Calculated properties

Ir4Cd (R-3m), -0.75% biaxial strain in the (0001) plane
functional: r2SCAN
mean atomic volume: 14.9 A^3/atom

Li2AuBi (F-43m)
functional: r2SCAN
mean atomic volume: 19.2 A^3/atom
expt.: volume = 18.38 Å³/atom (diffraction)

TaGeSi (Fdd2)
functional: PET-OMat-S (machine-learned potential)
mean atomic volume: 15.6 A^3/atom

cubic titanium disulfide (Fd-3m)
functional: GFN1-xTB (tight binding)
mean atomic volume: 18.8 A^3/atom
expt.: TiS2 (C2/m): volume = 39.12 Å³/atom (diffraction)

NiFe (R-3m), -0.5% uniaxial strain along [0001]
functional: MACE-MPA-0 (machine-learned potential)
mean atomic volume: 11.4 A^3/atom
expt.: unstrained NiFe (P4/mmm): volume = 11.49 Å³/atom (diffraction)

TlPbClI2 (P4/mmm), at 1.5 GPa
functional: RPBE
mean atomic volume: 44.8 A^3/atom

AgNS2 (Imm2), at 4 GPa
functional: PBE+D3(BJ)
mean atomic volume: 15.7 A^3/atom

disilicon carbide (P3m1), at 2 GPa
functional: MEAM (force field)
mean atomic volume: 12.6 A^3/atom

InGaAl2N4 (P-42m)
functional: SevenNet-0 (machine-learned potential)
mean atomic volume: 12.2 A^3/atom

NbSeTe (P3m1), -2.4% biaxial strain in the (0001) plane
functional: PBE+D3(BJ)
mean atomic volume: 22.2 A^3/atom

SrPbFe4O6 (Cmmm)
functional: PBE
mean atomic volume: 14.2 A^3/atom

rock-salt silver fluoride
functional: PBE
mean atomic volume: 15.9 A^3/atom
expt.: volume = 14.89 Å³/atom (diffraction)

PdNiAs (P-62m), +1.2% uniaxial strain along [11-20]
functional: PBE
mean atomic volume: 14.2 A^3/atom

MoSSe (P-6m2)
functional: PBE+D3(BJ)
mean atomic volume: 18.4 A^3/atom

ordered Hf0.5Ti0.5Si (Pmmm)
functional: PBE
mean atomic volume: 16.1 A^3/atom

chalcopyrite cadmium germanium arsenide, -0.75% biaxial strain in the (001) plane
functional: MACE-MPA-0 (machine-learned potential)
mean atomic volume: 26.2 A^3/atom

SnGe2 (C2/m), +3% biaxial strain in the (001) plane
functional: GFN1-xTB (tight binding)
mean atomic volume: 27.4 A^3/atom

ordered Sn0.25Si0.75 (P3m1)
functional: PBE
mean atomic volume: 24.0 A^3/atom

W3NbS8 (P-6m2)
functional: PBE+D3(BJ)
mean atomic volume: 17.7 A^3/atom

yttrium orthoaluminate (R32)
functional: PBEsol
mean atomic volume: 11.3 A^3/atom
expt.: YAlO3 (P63/mmc): volume = 12.34 Å³/atom (diffraction)

potassium hexaiodorhenate (Fm-3m)
functional: SevenNet-l3i5 (machine-learned potential)
mean atomic volume: 41.0 A^3/atom
expt.: K2ReI6 (Pc): volume = 38.75 Å³/atom (295 K, diffraction)

TiFe3O6 (R3), +1% biaxial strain in the (0001) plane
functional: PBE
mean atomic volume: 10.5 A^3/atom

La2Pd2ZnSn (Pc), +2.4% biaxial strain in the (100) plane
functional: r2SCAN
mean atomic volume: 23.8 A^3/atom

ordered Sn0.5Ge0.5O2 (P2/c), -2% biaxial strain in the (001) plane
functional: PET-MAD-S 1.6 (machine-learned potential)
mean atomic volume: 10.2 A^3/atom